| crystal | space group | case | functional | remark | result | experiment |
|---|---|---|---|---|---|---|
| vacancy-ordered double perovskite rubidium hexachlorotellurate(IV) | - | - | HSE06@PBE | - | calculated band gap 3.43 eV | optical gap 2.38 eV (300 K, diffuse reflectance) |
| WN2 | P-6m2 | - | DFT (r2SCAN) | - | a-axis length 2.910 Å; length of lattice vector c 3.893 Å; ρ_calc 12.32 g/cc; mean nearest-neighbour distance 1.640 Å; shortest nearest-neighbor distance 1.417 Å | WN2 (hexagonal): density 7700 kg/m³ |
| B2 ruthenium monoaluminide | - | (1 1 0) face, film thickness 10.5 Å | DFT (PBE) | - | surface energy γ 2.27 J m⁻² | - |
| BiSb3Se3Te3 | #1 | neutral missing Te atom (site 3 of 3), 30 atoms/cell | PBE+D3(BJ) | - | average nearest-neighbor outward relaxation at the defect site -0.166 Å; largest displacement of a host atom 0.363 Å | - |
| Mg4Zn3O7 | #8 | - | DFT (PBEsol) | - | a-axis length 13.04 Å; lattice parameter b 3.001 Å; length of lattice vector c 7.338 Å | - |
| Ga2Al5 | R-3m | Pb substituting for Al (site 2 of 3), 5% Pb | DFT (PBE) | - | a-axis length 2.891 Å; length of lattice vector c 52.49 Å; average bond length at the dopant site (12 nearest neighbors) 3.226 Å; relative change in volume per atom 6.393 % | - |
| zinc-blende SnGe | - | - | DFT (PBEsol) | - | D(E) averaged from about 0.4 eV below to about 0.4 eV above E_F 0.067 states/eV per atom | - |
| CdMnTe2 | #164 | (10-10) face, film thickness 3.7 Å | DFT (PBE) | not the ground state | net magnetic moment μ 1.16 μ_B/atom | - |
| NbMo3Te8 | Pm | - | PBE+D3(BJ) | - | atomic volume 24.4 Å³ per atom | - |
| FeO | Fm-3m | - | DFT (LDA) | - | D(E) averaged from about 0.4 eV below to about 0.4 eV above E_F 0.876 states/eV per atom; degree of spin polarisation around E_F -73.07 %; largest local magnetic moment (spin contribution) 3.539 μ_B | ordered moment 4.03 μB (for Fe, for the composition Fe₀.₉₉O, at 8 K, by neutron diffraction, on a powder) |
| CoFe | #65 | (1 0 0) face, film thickness 4.2 Å | DFT (LDA) | - | net magnetic moment μ 2.32 μ_B/atom | - |
| WRu3O8 | #148 | - | DFT (PBEsol) | - | a-axis length 6.835 Å; length of lattice vector c 8.525 Å | - |